Ti2SiPb (P-6m2, no. 187) ((0001) in-plane biaxial strain of -1.5%) was studied in PET-OMat-S (machine-learned potential), where its atomic volume equals 19.7 A^3/atom.
Ti2CaSr2O7 (I4mm, no. 107) was studied in SevenNet-0 (machine-learned potential), where its atomic volume equals 12.9 A^3/atom.
titanium monosilicide (Cmmm, no. 65) (uniaxially strained by +1% along [100]) was studied in rSCAN, where its calculated energy band gap equals 0.00 eV. Experimentally, unstrained TiSi (Pnma) has a band gap of 0 eV (metallic, no gap).
Within PET-OMat-S (machine-learned potential), ordered W0.5Mo0.5Te2 (P-3m1, no. 164) (remark: doubtful: it includes the strain energy of another functional's geometry) is found to have a formation enthalpy of -0.17 eV atom⁻¹.
BiNi2Br (P-4m2, no. 115) was studied in GGA-PBE, where its formation enthalpy equals 0.20 eV atom⁻¹.
NaCl-type tin arsenide (+1.2% shear deformation between [110] and [001]) was studied in LDA (VWN), where its average Fermi velocity equals 14.33 10⁵ m/s.
Within GGA-PBE, ZnMnO2 (C2/m) is found to have a net magnetization of 0.00 μB per atom.
Within r²SCAN+rVV10, RuSi2 (Fm-3m) is found to have an atomic volume of 14.9 A^3/atom.
Within GGA-PBEsol, WTaZrC3 (P-3m1, no. 164) (uniaxially strained by -2.4% along [1-100]) is found to have a cell length a of 3.112 Å, a lattice constant c of 15.62 Å, a calculated density of 12.30 g/cm^3, a mean nearest-neighbor separation of 2.200 Å, a shortest Ta nearest-neighbour distance of 2.204 Å and a longest center-to-vertex distance in the Ta coordination polyhedron of 2.228 Å.
Hf3V2S2Se8 (P3m1) was studied in vdW-DF-cx (remark: doubtful: it includes the strain energy of another functional's geometry), where its formation enthalpy equals -1.19 eV atom⁻¹.
Si4CGe3 (Amm2) (-1.6% uniaxial strain along [010]) was studied in PBE+D3(BJ), where its E(ε) − E(0) equals 2.468 meV atom⁻¹ and its uniaxial tensile stress (negative in compression) equals -2.765 GPa.
ordered Sn1.5Si0.5C (P3m1, no. 156) (under an applied pressure of 2 GPa) was studied in rVV10, where its atomic volume equals 19.0 A^3/atom.
SnCd6SeTe6 (Cm) was studied in PET-OMAD-S (machine-learned potential) (remark: doubtful), where its formation enthalpy equals -0.29 eV atom⁻¹.
L12 ScAl3 (Pm-3m) (+0.75% biaxial strain in the (001) plane) was studied in PET-OMat-S (machine-learned potential), where its atomic volume equals 17.5 A^3/atom.
Within rev-vdW-DF2, WTe2 (R3m) is found to have an atomic volume of 25.7 A^3/atom.
Within DFT-LDA, wurtzite magnesium oxide (P63mc, no. 186) is found to have an atomic volume of 11.4 A^3/atom. Measurements on MgO (Fm-3m) find a volume of 9.33 Å³/atom (diffraction).